{"compound": "Sn3CGe2", "space_group": "P3m1", "method": "PET-MAD-S 1.6 (machine-learned potential)", "volume [Å³/atom]": 24.3}
{"compound": "In2GaAlAs4", "space_group": "Cm", "method": "PET-OMAD-S (machine-learned potential)", "volume [Å³/atom]": 25.5}
{"compound": "CaMgRb2F6", "space_group": "Fm-3m", "method": "LAK", "volume [Å³/atom]": 15.2}
{"compound": "CoPtGeSi", "space_group": "P21", "method": "PET-OMat-S (machine-learned potential)", "volume [Å³/atom]": 13.8}
{"compound": "indium(II) selenide (InSe)", "space_group": "R3m", "method": "optB88-vdW", "volume [Å³/atom]": 30.8}
{"compound": "Mg2Cd2HgS5", "space_group": "R3m", "method": "PBEsol", "volume [Å³/atom]": 24.0}
{"compound": "zinc-blende GeC", "space_group": "F-43m", "method": "PBEsol", "volume [Å³/atom]": 11.9}
{"compound": "AlGaAs2", "space_group": "P3m1", "method": "PBEsol", "volume [Å³/atom]": 22.7}
{"compound": "SnGe2", "space_group": "P3m1", "method": "PBE", "volume [Å³/atom]": 27.9}
{"compound": "HfGe3Si4O16", "space_group": "P1", "method": "r²SCAN", "volume [Å³/atom]": 16.3}
{"compound": "Ni3Sn4", "space_group": "C2/m", "lab value": "volume 17.86 Å³/atom (diffraction)", "method": "PET-OMat-S (machine-learned potential)", "volume [Å³/atom]": 18.2}
{"compound": "HfTa2C3", "space_group": "P-3m1", "method": "PBEsol", "volume [Å³/atom]": 11.4}
{"compound": "ScGaF6", "space_group": "R-3", "method": "LDA", "volume [Å³/atom]": 12.1}
{"compound": "CdZnSn2O6", "space_group": "R3", "method": "PBEsol", "volume [Å³/atom]": 12.5}
{"compound": "In2GaAl2P5", "space_group": "R3m", "method": "SevenNet-0 (machine-learned potential)", "volume [Å³/atom]": 23.0}
{"compound": "galena (PbS)", "space_group": "Fm-3m", "lab value": "volume 26.15 Å³/atom (diffraction)", "method": "PBEsol", "volume [Å³/atom]": 25.8}